Calculations on a thin film exposing the (100) face of Rb<sub>2</sub>NbO<sub>3</sub>F (about 10 Å thick, with Cs for the outermost Rb) with DFT (PBEsol) yield a nearest-neighbor distance averaged over all atoms of 2.199 Å, a thickness excluding van der Waals radii of 8.781 Å and a shortest interatomic distance between a substituted site and the remainder of the film of 2.837 Å. With HISS, we obtain for a EuHBr(100) slab (P4/nmm) (4.1 Å film) an E<sub>vac</sub> − E<sub>VBM</sub> of 5.33 eV. With r2SCAN meta-GGA, we obtain for ScTiCo<sub>2</sub> (Fm-3m) (remark: doubtful) a volume of 14.4 Å³ per atom. With PET-OMat-S (machine-learned potential), we obtain for neutral Ni on the Al site in NiAgAl<sub>2</sub> (P4/mmm) (32-atom cell, from the pure elements) a defect formation enthalpy ΔH<sub>f</sub> of 0.14 eV. With DFT-LDA, we obtain for CaTi<sub>2</sub>In<sub>2</sub>Ga<sub>2</sub> (Imm2) an electronic DOS in a window of about ±0.4 eV centered on the Fermi energy of 0.745 states/eV per atom and a ΔH<sub>mix</sub> relative to CaTi<sub>2</sub>Ga<sub>4</sub> (I4/mmm) and CaTi<sub>2</sub>In<sub>4</sub> (I4/mmm) of 31.80 meV per atom. Calculations on a TaNb<sub>2</sub>VN<sub>4</sub>(11-20) slab (P3m1) (7.2 Å film) with r2SCAN meta-GGA (remark: doubtful) yield a net magnetic moment μ of 0.04 Bohr magnetons per atom. With r2SCAN+D3(BJ)-ATM, we obtain for a neutral vacancy on the In sublattice in Y<sub>5</sub>Ag<sub>2</sub>In (I4/mcm) (32-atom cell, from the pure elements) a defect formation enthalpy ΔH<sub>f</sub> of 2.76 eV. With HISS, we obtain for a LaVO<sub>4</sub>(001) slab (I4<sub>1</sub>/a) (14.8 Å film) a calculated E<sub>g</sub>^dir of 5.350 eV. With HSE06 hybrid DFT, we obtain for CsTl2H3F6 (C2/m) a calculated E<sub>gap</sub> of 5.36 eV. Calculations on SrPdZnSn<sub>2</sub> (P4/nmm) with DFT (PBEsol) yield a calculated E<sub>gap</sub> of 0.00 eV. With r2SCAN meta-GGA, we obtain for L12 Fe<sub>3</sub>Ga (Pm-3m) an a-axis lattice constant of 3.639 Å. Measurements on Fe3Ga (Pm-3m) find a = 3.701 Å (diffraction). With revPBE0, we obtain for ordered Sn<sub>0.5</sub>Si<sub>0.5</sub>O<sub>2</sub> (F-43m) (remark: doubtful: it includes the strain energy of another functional's geometry) a ΔH<sub>mix</sub> relative to SiO<sub>2</sub> (Fd-3m) and SnO<sub>2</sub> (Fd-3m) of 14.69 meV per atom. Calculations on BaAgSF (P4/nmm) with r2SCAN meta-GGA yield a calculated largest energy gap near the Fermi level of 1.905 eV and a calculated E<sub>LUMO</sub> − E<sub>HOMO</sub> of 1.905 eV. With HSE06 hybrid DFT, we obtain for a Ba<sub>2</sub>PtPdGa<sub>6</sub>(11-20) slab (R-3m) (9.8 Å film) (remark: doubtful: the cell's symmetry or starting geometry may have kept it from a lower structure) an electronic DOS in a window of about ±0.2 eV centered on the Fermi energy of 0.334 states/eV per atom. With HSE12s+SOC, we obtain for MgPt2Al (P4/mmm) a calculated E<sub>gap</sub> of 0.00 eV. With HSE06 hybrid DFT, we obtain for a Hf<sub>3</sub>SiN(110) slab (Cmcm) (12.9 Å film) a calculated E<sub>gap</sub> of 0.00 eV. With r2SCANh, we obtain for an As-for-O substitution (site 2 of 2) in NaHgPO<sub>4</sub> (Cmcm) (1 in 16) a calculated largest energy gap near the Fermi level of 1.956 eV, a calculated E<sub>LUMO</sub> − E<sub>HOMO</sub> of 1.956 eV, a M<sub>tot</sub> per cell of 1 μB and a highest spin magnetic moment among all atomic sites of 0.405 μB. With HSE06 hybrid DFT, we obtain for a neutral vacancy on the S sublattice (2-fold site) in PtGeS<sub>2</sub>Se (C2/m) (30-atom cell) a calculated E<sub>LUMO</sub> − E<sub>HOMO</sub> of 0.896 eV. Calculations on a neutral vacancy on the Te sublattice (site 2 of 2) in Ge<sub>6</sub>S<sub>3</sub>SeTe<sub>2</sub> (Pm) (24-atom cell) with HSEsol yield a calculated largest energy gap near the Fermi level of 0.496 eV and a calculated E<sub>LUMO</sub> − E<sub>HOMO</sub> of 0.496 eV. With PBEsol0, we obtain for La<sub>4</sub>Cu<sub>4</sub>S<sub>7</sub>O (R3m) a median energy of optical transitions of 6.869 eV. Calculations on a W-for-Zr substitution in HfZrNi<sub>2</sub>Ge<sub>4</sub> (P4mm) (1 in 4) with DFT (PBEsol) yield a substitution energy of 2.56 eV. With MS0, we obtain for Ca substituting for In in Ti3InN (Pm-3m) (1 in 8) (remark: doubtful: it includes the strain energy of another functional's geometry) a substitution energy of 3.15 eV. With MACE-MPA-0 (machine-learned potential), we obtain for Ti<sub>6</sub>CO<sub>2</sub> (Pnnm) (remark: without LO-TO splitting) a maximum zone-center phonon frequency (no LO-TO splitting) of 555 cm⁻¹. Calculations on AgGaSeSO<sub>8</sub> (Cm) with DFT (PBEsol) yield a relative permittivity ε<sub>r</sub> (electronic contribution, averaged over directions) of 3.432 and a long-wavelength refractive index n<sub>∞</sub> averaged over polarisation directions of 1.853. With r2SCAN meta-GGA, we obtain for a C-for-As substitution (site 1 of 2) in ordered NbAs<sub>0.25</sub>P<sub>0.75</sub> (Cm) (1 in 4) a substitution energy of 2.11 eV. Calculations on a Ba<sub>2</sub>HgSbBi(100) slab (Cmc2<sub>1</sub>) (9.8 Å film) with DFT-LDA yield an E<sub>vac</sub> − E<sub>CBM</sub> of 3.18 eV. With r2SCAN meta-GGA, we obtain for a TaCu<sub>2</sub>(11-20) slab (P6/mmm) (4.2 Å film) an electronic DOS in a window of about ±0.2 eV centered on the Fermi energy of 1.105 states/eV per atom. With HSE06 hybrid DFT, we obtain for an Ir-for-Rh substitution in WRh<sub>3</sub> (P6<sub>3</sub>/mmc) (1 in 18) a substitution energy of -0.12 eV. With TPSS, we obtain for Sr3PtAlIn2Sn2 (Amm2) (remark: doubtful: it includes the strain energy of another functional's geometry) a ΔH<sub>mix</sub> relative to Sr<sub>3</sub>PtIn<sub>3</sub>Sn<sub>2</sub> (P-62m) and Sr<sub>3</sub>PtAl<sub>3</sub>Sn<sub>2</sub> (P-62m) of -0.752 meV per atom. Calculations on a Bi-for-Cd substitution in B1 CdO (1 in 16) with r2SCAN meta-GGA yield an a-axis lattice constant of 4.747 Å, a mean distance between the dopant and its 6 nearest neighbours of 2.385 Å and a volume change per atom of 2.614 %. With DFT (PBEsol), we obtain for Zr<sub>3</sub>Ti<sub>3</sub>CoS<sub>2</sub> (P-62m) an electronic DOS in a window of about ±0.4 eV centered on the Fermi energy of 0.817 states/eV per atom, a G<sub>VRH</sub> of 84.30 GPa, an aggregate Young's modulus Y (VRH) of 214.0 GPa, a C<sub>11</sub> of 249.9 GPa, a C<sub>12</sub> of 87.17 GPa and a C<sub>13</sub> of 117.7 GPa. With HSE06 hybrid DFT, we obtain for a TiAu<sub>2</sub>Cu(110) slab (P4/mmm) (4.2 Å film) (remark: doubtful) a highest spin magnetic moment among all atomic sites of 1.233 μB.